Computed values

At the PBE+D3(BJ) level, In<sub>3</sub>NAs<sub>2</sub> [I-4m2, tetragonal] shows a Voigt–Reuss–Hill shear modulus of 26.59 GPa, an aggregate Young's modulus Y (VRH) of 70.61 GPa, a c<sub>11</sub> of 113.7 GPa, a c<sub>12</sub> of 39.84 GPa, a c<sub>13</sub> of 55.75 GPa and a c<sub>33</sub> of 85.54 GPa.
At the PBE level, GaInAs<sub>2</sub> [P3m1, trigonal] (biaxially strained by +3% in the (11-20) plane) shows a volume per atom of 28 Å^3/atom.
According to PBE, NbLa<sub>3</sub>O<sub>7</sub> [Cmcm, orthorhombic] (-4.5% uniaxial deformation along [100], cell otherwise fixed) (remark: doubtful) has an electron effective mass m* of 1.36 m_e.
At the PBE level, LaYO<sub>3</sub> (lanthanum yttrium oxide) [P3m1, trigonal] (biaxially strained by -1.2% in the (0001) plane) shows a static dielectric constant ε<sub>0</sub> of 23. As measured, LaYO3 (Pnma) has a static permittivity of 29 (film, La2O3 and Y2O3 combined 1:1).
According to PBEsol, NiPd [R-3m, rhombohedral] (biaxially strained by +1% in the (0001) plane) has a (0001) out-of-plane strain of -0.732 %.
According to LAK, NiPtCo<sub>2</sub> [Pmmm, orthorhombic] (cell parameters taken from Co<sub>2</sub>PtPd) has a total magnetic moment per atom of 1.3 μ_B/atom.
According to PBE, beta-silicon nitride (biaxially strained by -2% in the (10-10) plane) has a directional harmonic mean hole mass ⟨1/m<sub>h</sub>*⟩⁻¹ of 1.045 m_e, an energy difference ΔE with respect to the unstrained lattice of 12.41 meV atom⁻¹ and an avg. in-plane stress (+ = tension) of -9.525 GPa.
According to r²SCAN, Ni (nickel) has a DOS within ~0.2 eV of E<sub>F</sub> of 1.321 states/eV per atom, a mean magnitude of the group velocity on the Fermi surface of 3.336 10⁵ m/s, a spin polarization near the Fermi level of -77.92 % and a largest single-site spin moment (m<sub>max</sub>) of 0.739 μ_B. In experiments on it, the ordered moment is 0.62 μB (for Ni, neutron scattering).